First-principles data

Y3HfN4 [Cmmm] by GGA-PBEsol -> DOS near EF (about ±0.2 eV) 0.140 states/eV per atom, shear modulus (VRH average) 147.3 GPa, Hill Young's modulus EH 354.3 GPa, Hill-averaged Poisson ratio 0.203, longitudinal sound speed in the polycrystalline material 7.130 km/s, S-wave velocity of the polycrystalline material 4.354 km/s
orthorhombic Pd₂Ca₃ [Immm] by GGA-PBEsol -> DOS near EF (about ±0.2 eV) 0.459 states/eV per atom, shear modulus (VRH average) 16.40 GPa, Hill Young's modulus EH 43.95 GPa, direction-averaged Drude plasma frequency 4.028 eV, directionally averaged resistivity–mean free path product 17.61 10⁻¹⁶ Ω m², Hill-averaged Poisson ratio 0.340
monoclinic VTa₂HfC₂ [Pm] by r2SCAN meta-GGA -> DOS near EF (about ±0.2 eV) 0.576 states/eV per atom, direction-averaged Drude plasma frequency 3.504 eV, directionally averaged resistivity–mean free path product 13.87 10⁻¹⁶ Ω m²
monoclinic Y₃LaSb₂Se₂ [Pm], (100) in-plane biaxial strain of -1.5% by DFT-LDA -> DOS near EF (about ±0.2 eV) 0.427 states/eV per atom
Sc2Pd2Zn [Immm], on the lattice of Sc2Ni2Zn by WC -> DOS near EF (about ±0.2 eV) 0.632 states/eV per atom
trigonal Al₃Cu₂ [P3̄m1] by r2SCAN+D3(BJ) -> DOS near EF (about ±0.2 eV) 0.210 states/eV per atom
rhombohedral Cu₂Pt₃ [R3̄m], at 8 GPa by r2SCAN meta-GGA (remark: doubtful: the average over energy may be far from the value at the Fermi level itself, and can even change the other way) -> DOS near EF (about ±0.2 eV) 0.743 states/eV per atom
trigonal W₃Ta₂Nb [P3̄m1] by GGA-PBEsol -> DOS near EF (about ±0.2 eV) 0.733 states/eV per atom, shear modulus (VRH average) 78.13 GPa, Hill Young's modulus EH 212.9 GPa, C11 356.2 GPa, C12 204.8 GPa, C13 211.9 GPa
ScAgCuMg [F-43m] by r2SCAN+rVV10 -> DOS near EF (about ±0.2 eV) 0.600 states/eV per atom, mean Fermi velocity ⟨vF⟩ 5.687 10⁵ m/s
cubic Zn₄HfZr [F4̄3m] by GGA-PBEsol -> DOS near EF (about ±0.2 eV) 1.194 states/eV per atom, shear modulus (VRH average) 62.33 GPa, Hill Young's modulus EH 159.6 GPa, C11 203.2 GPa, C12 80.33 GPa, C44 62.93 GPa
PdNi2Al [P4/mmm] by v2-sregTM -> DOS near EF (about ±0.2 eV) 0.675 states/eV per atom, mean Fermi velocity ⟨vF⟩ 3.019 10⁵ m/s, spin polarization near the Fermi level -62.66 %, maximum atom-resolved spin moment 0.384 μ_B
tetragonal Ga₃Co₄Ge [P4/mmm] by r2SCAN+rVV10 -> DOS near EF (about ±0.2 eV) 0.385 states/eV per atom, spin polarization near the Fermi level 29.39 %, maximum atom-resolved spin moment 0.769 μ_B
hexagonal Co₃HoB₂ [P6/mmm], +3% [112̄0] uniaxial strain, lateral dimensions fixed by HSE06 hybrid DFT (remark: doubtful) -> DOS near EF (about ±0.2 eV) 0.179 states/eV per atom, spin polarization near the Fermi level 9.44 %
trigonal Pb₂TiS₃Se₃ [P3m1] by vdW-DF-cx -> DOS near EF (about ±0.2 eV) 0.249 states/eV per atom
LuTiGe [P4/nmm] by r2SCAN meta-GGA -> DOS near EF (about ±0.2 eV) 0.733 states/eV per atom, direction-averaged Drude plasma frequency 2.647 eV, ab-plane unscreened plasma frequency 2.972 eV, intraband plasma energy for polarisation parallel to the c axis 1.830 eV, directionally averaged resistivity–mean free path product 22.03 10⁻¹⁶ Ω m², in-plane ρ0 × λ (⊥ c) 17.56 10⁻¹⁶ Ω m²
trigonal B₃N₂As [P3m1] by rev-vdW-DF2 -> DOS near EF (about ±0.2 eV) 0.081 states/eV per atom
orthorhombic AlFe [Imma], at 6 GPa by GGA-PBEsol -> DOS near EF (about ±0.2 eV) 0.791 states/eV per atom, mean Fermi velocity ⟨vF⟩ 1.785 10⁵ m/s, maximum atom-resolved spin moment 0.000 μ_B [observed: AlFe (Pm-3m) at ambient pressure: ordered moment = 0 μB (for Fe)]
Nd2Ni2Ga [Immm] by GGA-PBEsol -> DOS near EF (about ±0.2 eV) 2.715 states/eV per atom, spin polarization near the Fermi level 72.61 %, maximum atom-resolved spin moment 3.074 μ_B
monoclinic MoGeO₂ [C2/m], ε_biax = -3% in the (010) plane, all other strains zero by DFT-LDA -> DOS near EF (about ±0.2 eV) 0.322 states/eV per atom, mean Fermi velocity ⟨vF⟩ 6.402 10⁵ m/s, strain energy Es 28.13 meV per atom, half-trace of the in-plane stress tensor (compression negative) -14.80 GPa
tetragonal AlAgSc₂ [P4/mmm], in the unit cell of Sc₂CuAl by GGA-PBEsol -> DOS near EF (about ±0.2 eV) 0.674 states/eV per atom, mean Fermi velocity ⟨vF⟩ 3.085 10⁵ m/s, direction-averaged Drude plasma frequency 3.806 eV, ab-plane unscreened plasma frequency 3.672 eV, intraband plasma energy for polarisation parallel to the c axis 4.061 eV, directionally averaged resistivity–mean free path product 14.41 10⁻¹⁶ Ω m²
orthorhombic GaHg₃Ba₂ [Pmm2] by AM05 (remark: doubtful) -> DOS near EF (about ±0.2 eV) 0.459 states/eV per atom
hexagonal WC, sheared by +4.5% between the [0001] and [112̄0] axes by HSE06 hybrid DFT -> DOS near EF (about ±0.2 eV) 0.094 states/eV per atom, strain energy Es 22.21 meV per atom, shear stress 15.32 GPa
tetragonal CoWZrSi₂ [I4̄m2], ε_biax = +3% in the (110) plane, all other strains zero by HSE06 hybrid DFT -> DOS near EF (about ±0.2 eV) 0.292 states/eV per atom, spin polarization near the Fermi level -13.71 %, maximum atom-resolved spin moment 2.114 μ_B, strain energy Es 35.89 meV per atom, half-trace of the in-plane stress tensor (compression negative) 11.87 GPa
BaIr2As2 [I4/mmm] by MS2 -> DOS near EF (about ±0.2 eV) 0.552 states/eV per atom
hexagonal Al₃CuLa₃Si₂ [P6̄2m] by GGA-PBEsol -> DOS near EF (about ±0.2 eV) 0.526 states/eV per atom, shear modulus (VRH average) 42.27 GPa, Hill Young's modulus EH 107.5 GPa, C11 107.3 GPa, C12 58.53 GPa, C13 59.30 GPa
hexagonal Zr₂N₂Te [P6₃/mmc], at 10 GPa by DFT-LDA -> DOS near EF (about ±0.2 eV) 0.098 states/eV per atom
Mg5Au [P4/mmm], on the lattice of Mg5Ni by WC -> DOS near EF (about ±0.2 eV) 0.374 states/eV per atom
rhombohedral Al₂In₂AsSb₃ [R3m], in the unit cell of In₂Al₂PSb₃ by r2SCAN meta-GGA -> DOS near EF (about ±0.2 eV) 0.025 states/eV per atom
tetragonal V₃Ta₃N₄ [P4mm] by GGA-PBEsol -> DOS near EF (about ±0.2 eV) 0.474 states/eV per atom, shear modulus (VRH average) 140.9 GPa, Hill Young's modulus EH 367.2 GPa, C11 553.0 GPa, C12 230.2 GPa, C13 176.7 GPa
Ta2Mo [Fmmm] by HISS -> DOS near EF (about ±0.2 eV) 0.709 states/eV per atom, mean Fermi velocity ⟨vF⟩ 6.614 10⁵ m/s
cubic CaNaK₂F₆ [Fm3̄m], at 6 GPa by HSE06 hybrid DFT -> DOS near EF (about ±0.2 eV) 1.065 states/eV per atom
tetragonal CuRuZrSc [P4mm] by HSE12 -> DOS near EF (about ±0.2 eV) 0.483 states/eV per atom